First-principles data

PBEsol+SOC gives orthorhombic Ni4Al(001) (Imma, #74) (5.9 Å thin film) (remark: doubtful: it includes the strain energy of another functional's geometry) a surface energy γ of 2.39 J m-2.
PET-OMat-S (machine-learned potential) predicts that tetragonal SrMg2Ag4 (I4/mmm, #139) has a V/N of 21.9 Å^3/atom.
DFT-HSE06 predicts that a B-for-Si substitution (B_Si) (site 4 of 5) in monoclinic Ti3Si5C8 (Pm, #6) (1/10 substitution) has a computed maximum bandgap in the neighbourhood of the Fermi energy of 1.172 eV, a computed ε(lowest unoccupied) − ε(highest occupied) of 1.172 eV, a total spin moment ms of the cell of 1 μB and a maximum local spin moment of 0.429 μB.
DFT-r2SCAN gives the (100) surface of NbMo4 (I4/m) (3.5 Å film) a work function Φ of 4.25 eV.
DFT-PBEsol gives triclinic BaAs2Te2Se6 (P-1, #2) a direction-averaged hole mass mh (harmonic mean) of 0.377 m₀, a polycrystalline shear modulus in the Voigt-Reuss-Hill approximation of 8.36 GPa, a modulus of elasticity (Hill average) of 22.18 GPa, a Poisson's ratio (Hill) of 0.327 and a speed of sound (longitudinal, polycrystalline) of 2.492 km s⁻¹.
vdW-DF-cx gives cubic MnIr3(111) (Pm-3m, #221) (4.4 Å thin film) a magnetic moment of 0.85 μB per atom.
DFT-HSE06 gives orthorhombic Cd2ZnSe3(110) (Cmc21, #36) (8.2 Å thin film) a computed band gap Eg of 2.61 eV. Measurements on bulk Cd2ZnSe3 (alloy, P63mc) find a band gap of 1.99 eV (295 K, photoluminescence).
OFR2 predicts that a Cr-for-Fe substitution (Cr_Fe) in cubic V3Fe (Pm-3n, #223) (1/8 substitution) has an average DOS within approximately ±0.4 eV of the Fermi level of 0.889 states/eV per atom.
optB86b-vdW gives the (010) surface of ZrCuSn (Pnma) (8.6 Å film) an average DOS within approximately ±0.2 eV of the Fermi level of 0.671 states/eV per atom.
DFT-PBEsol gives a neutral Ga-on-Ba antisite defect (Ga_Ba) in hexagonal BaGa (P63/mmc, #194) (24-atom cell, Ba-rich growth conditions) (remark: doubtful) an E_f of 0.75 eV.
DFT-PBEsol gives tetragonal Ag2AlBO4(100) (I-4, #82) (4.8 Å thin film) a surface energy γ of 1.18 J m-2.
DFT-r2SCAN predicts that neutral interstitial N (N_i) in hexagonal TaNi7 (P-6m2, #187) (24-atom supercell) has a greatest distance moved by any host atom of 0.155 Å.
DFT-HSE06 gives hexagonal RbAmCO5 (P63/mmc, #194) a maximum local spin moment of 3.347 μB.
DFT-PBEsol gives orthorhombic AgAlS2(100) (Pna21, #33) (13.2 Å thin film) a surface energy γ of 0.50 J m-2.
v2-sregTM gives CaNiSb2 (P4/nmm) an average DOS within approximately ±0.4 eV of the Fermi level of 0.565 states/eV per atom.
DFT-PBEsol gives a neutral vacancy on the Fe sublattice (V_Fe) (site 1 of 3) in tetragonal Fe3PtAl4 (P4/mmm, #123) (32-atom supercell) (remark: doubtful) a total spin moment ms of the cell of 3.288 μB.
PET-OMat-S (machine-learned potential) gives orthorhombic Mg3Ga2Al (Ibam, #72) a lowest optical-branch frequency at the BZ center (negative for an imaginary mode) of 79.76 1/cm.
DFT-r2SCAN predicts that a neutral H interstitial in La4SnAsS2 (P2/m) (32-atom cell, from the pure elements) has an E_f of -0.22 eV.
DFT-HSE06 gives rhombohedral In4PSb3 (R3m, #160) (remark: doubtful: it includes the strain energy of another functional's geometry) a heat of formation of -0.21 eV atom⁻¹.
DFT-HSE06 gives a Cl-for-O substitution (Cl_O) in cubic inverse perovskite Ca3GeO (1/8 substitution) a computed maximum bandgap in the neighbourhood of the Fermi energy of 0.267 eV, a total spin moment ms of the cell of 1.001 μB and a maximum local spin moment of 0.014 μB. In experiments on undoped Ca3GeO (Imma), the band gap is 0.8 eV (powder, diffuse reflectance).
DFT-HSE06 predicts that orthorhombic Ni3Sn2Sb(110) (Cmcm, #63) (5.9 Å thin film) has a computed band gap Eg of 0.00 eV.
OFR2 predicts that a neutral Ru-on-Sc antisite in ScTaRuIr (F-43m) (32-atom cell, from the pure elements) (remark: doubtful: it includes the strain energy of another functional's geometry) has an E_f of 1.64 eV.
SevenNet-0 (machine-learned potential) predicts that the (110) surface of quaternary Heusler CrFeCoGe (F-43m) (6.0 Å film) has a surface energy γ of 1.75 J m-2.
HSE12 gives cubic Mg7In (Fm-3m, #225) (remark: doubtful) an average DOS within approximately ±0.4 eV of the Fermi level of 0.335 states/eV per atom.